First-principles data

Calculations on TiNbCo5Pt (Pmm2) with r²SCAN yield an average volume per atom of 12 Å³ per atom.
Calculations on PtFe15 (Pm-3m) with PBEsol yield an average volume per atom of 11 Å³ per atom.
Calculations on Pd5NiGe4 (Pm) with PBEsol yield an average volume per atom of 15 Å³ per atom.
Calculations on InPdNiSrSi (Pma2) with HSE06 yield an average volume per atom of 20 Å³ per atom.
With PET-OMat-S (machine-learned potential), we obtain for AuAgCe2Si2 (P3m1) (uniaxial strain ∥ [1-100]: -3%) (remark: doubtful) an average volume per atom of 22 Å³ per atom.
Calculations on Al3Ga2In2As7 (R3m) with PET-MAD-S 1.6 (machine-learned potential) yield an average volume per atom of 24 Å³ per atom.
With r²SCAN+rVV10, we obtain for ScSb3Se6 (R3m) (ordering with R3m symmetry, 17% of pairs unlike) an average volume per atom of 26 Å³ per atom.
With rigid-ion Morse (force field), we obtain for TiNiO3 (R32) (ordering with R32 symmetry, 12% of pairs unlike) an average volume per atom of 11 Å³ per atom. As measured, TiNiO3 (R-3) has a volume of 10.08 Å³/atom (diffraction).
With rev-vdW-DF2, we obtain for W2S3Se (P3m1) an average volume per atom of 19 Å³ per atom.
With LDA, we obtain for SnIrRuMg (F-43m) an average volume per atom of 15 Å³ per atom.
With SevenNet-l3i5 (machine-learned potential), we obtain for Ga5N3P2 (R3m) ((0001) in-plane biaxial strain of -1.5%) an average volume per atom of 15 Å³ per atom.
With r²SCAN, we obtain for Ta2Re4Mo (C2/m) an average volume per atom of 16 Å³ per atom.
With WC, we obtain for MoSi2 (P4/mmm) an average volume per atom of 16 Å³ per atom. Measurements on MoSi2 (I4/mmm) find a volume of 13.42 Å³/atom (diffraction).
Calculations on SnGe4Se5 (Immm) with SevenNet-l3i5 (machine-learned potential) yield an average volume per atom of 24 Å³ per atom.
Calculations on TaRb3Se4 (I-43m) with PET-OMat-S (machine-learned potential) yield an average volume per atom of 38 Å³ per atom.
Calculations on C12H10O2 (P21/c) with rVV10 yield an average volume per atom of 10 Å³ per atom. Experimentally, C12H10O2 (P21/c) has a volume of 10.25 Å³/atom (150 K, diffraction).
Calculations on LiTiPb2O6 (R3) with MACE-MPA-0 (machine-learned potential) yield an average volume per atom of 14 Å³ per atom.
With OFR2, we obtain for AgIrHf (Cmcm) an average volume per atom of 17 Å³ per atom.
With rev-vdW-DF2, we obtain for InAlCr2Se6 (Cm) ((001)-layered antiferromagnetic order) an average volume per atom of 23 Å³ per atom.
With MACE-MPA-0 (machine-learned potential), we obtain for Hf2Zr4MnSn2 (Amm2) (remark: doubtful: it relaxed to a cell whose proportions differ from the given one's by over 8%) an average volume per atom of 21 Å³ per atom.
With r²SCAN+rVV10, we obtain for Re2Ta2S3Te5 (P3m1) (remark: doubtful) an average volume per atom of 23 Å³ per atom.
Calculations on antiperovskite SnCa3O (uniaxial strain ∥ [111]: -0.75%) with MACE-MPA-0 (machine-learned potential) yield an average volume per atom of 23 Å³ per atom. Experimentally, unstrained SnCa3O (Pm-3m) has a volume of 22.59 Å³/atom (diffraction).
With HSE06, we obtain for Ga2NiTa (P4/mmm) an average volume per atom of 14 Å³ per atom.
Calculations on Al3Fe2RhZr3 (P-62m) with HSE06 yield an average volume per atom of 16 Å³ per atom.
Calculations on Nb2Ta4C3 (P3m1) with HISS+SOC yield an average volume per atom of 14 Å³ per atom.
Calculations on Ga2In2Sb3As (R3m) with PET-OMAD-S (machine-learned potential) yield an average volume per atom of 30 Å³ per atom.
Calculations on Al2Hf6O (P-3m1) with r²SCAN yield an average volume per atom of 18 Å³ per atom.
With PBEsol, we obtain for ZnCr2C (R-3m) an average volume per atom of 11 Å³ per atom.
With r²SCAN, we obtain for CuAu3 (Pm-3m) ((110) in-plane biaxial strain of +2%) an average volume per atom of 16 Å³ per atom. Experimentally, unstrained CuAu3 (Pm-3m) has a volume of 17.07 Å³/atom (diffraction).
With r²SCAN, we obtain for CaMgCd2Al2 (P-3m1) an average volume per atom of 22 Å³ per atom.
Calculations on SnGe3Pb6 (R3m) with PBEsol yield an average volume per atom of 35 Å³ per atom.
Calculations on SnCo2Mn4Si (P-4m2) with PET-OMat-S (machine-learned potential) yield an average volume per atom of 12 Å³ per atom.